Simulation summary

* AgCoF4 [C2/m]: r2SCAN+U cell volume per atom 14 Å3/atom
* Sr2Mg2As3 [C2/m]: r2SCAN+rVV10 cell volume per atom 26 Å3/atom
* Sc7Ag2Te2 [Imm2]: DFT (r2SCAN) cell volume per atom 23 Å3/atom
* P3BrCl14 [I4/m]: r2SCAN+rVV10 cell volume per atom 25 Å3/atom
* La3AuN [Ima2]: r2SCAN+rVV10 cell volume per atom 25 Å3/atom
* NaHg2InS4 [I-42m]: r2SCAN+rVV10 cell volume per atom 26 Å3/atom
* UP2O7 [P1]: r2SCAN+U cell volume per atom 17 Å3/atom [measured: UP2O7 (Pna21): volume = 13.00 Å³/atom (diffraction)]
* Fe6Pd5Au [Immm]: DFT (r2SCAN) cell volume per atom 14 Å3/atom
* Y3In2Al [Cmmm]: DFT (r2SCAN) cell volume per atom 25 Å3/atom
* Ba2Ga3Te6O16F5 [P4/mbm]: DFT (r2SCAN) cell volume per atom 15 Å3/atom
* Ga-1212 (Sr2PrCu2GaO7): r2SCAN+U cell volume per atom 13 Å3/atom
* LaPt9In2 [R-3m]: DFT (r2SCAN) cell volume per atom 18 Å3/atom
* AgMg(SO4)2 [C2/m]: DFT (r2SCAN) cell volume per atom 12 Å3/atom
* C16H4N4Cl4 [P-1]: r2SCAN+rVV10 cell volume per atom 12 Å3/atom [measured: volume = 12.89 Å³/atom (296 K, diffraction)]
* CaAuZn2Ga [Imm2]: DFT (r2SCAN) cell volume per atom 19 Å3/atom
* RbK2AgO2 [Pnnm]: DFT (r2SCAN) cell volume per atom 23 Å3/atom